Computed values

compound	symmetry	system	observed	method	remark	result
Ge5Si2C	P3m1	under biaxial strain of -0.5% in the (0001) plane	-	DFT-LDA	-	lattice constant a 3.736 Å; lattice constant c 12.38 Å; density 4.784 g/cm³; mean distance to the nearest neighbour 2.211 Å; shortest distance from Ge to its first shell of neighbours 2.232 Å; longest distance from Ge to its first shell of neighbours 2.441 Å
RhPtAl2	P4/mmm	at the lattice parameters of RhNiAl2	-	AM05	-	theoretical band gap 0.00 eV
MnZnS2	Cm	under biaxial strain of -0.75% in the (010) plane	-	DFT (PBEsol)	-	theoretical band gap 0.99 eV
MoWTe3S	-	sheet	-	hybrid DFT (HSE06)	-	electron affinity 3.77 eV
LaScHf2O7	C2	-	-	DFT (PBEsol)	-	formation energy -3.50 eV/atom
B2 HfIr	Pm-3m	-	-	DFT (r2SCAN)	doubtful	density of states within about 0.2 eV of the Fermi level 0.935 states/eV per atom; mean Fermi velocity 5.346 10⁵ m/s
PdSi	F-43m	-	PdSi (Pnma): volume = 14.51 Å³/atom (diffraction)	DFT (PBEsol)	-	volume 19.5 Å³/atom
MoTaS4	P-6m2	-	-	r²SCAN+D3(BJ)	-	formation energy -1.16 eV/atom
ordered NiGe0.5Si0.5	P21/m	-	-	DFT (PBEsol)	-	lattice constant a 5.181 Å; lattice constant b 3.414 Å; lattice constant c 5.643 Å; density 7.257 g/cm³; mean distance to the nearest neighbour 2.291 Å; β of the conventional cell 90.07 °
ordered AlSb0.25As0.75	P-43m	at the lattice parameters of Ga4SbAs3	-	PET-MAD-S 1.6+D3(BJ) (machine-learned potential)	-	bulk modulus 66 GPa
ZrVN2	P4/mmm	-	-	DFT (PBEsol)	without LO-TO splitting	highest zone-center phonon frequency 585 cm-1
rock-salt vanadium(III) nitride	Fm-3m	-	volume = 8.77 Å³/atom (diffraction)	PET-OMat-S (machine-learned potential)	-	volume 8.8 Å³/atom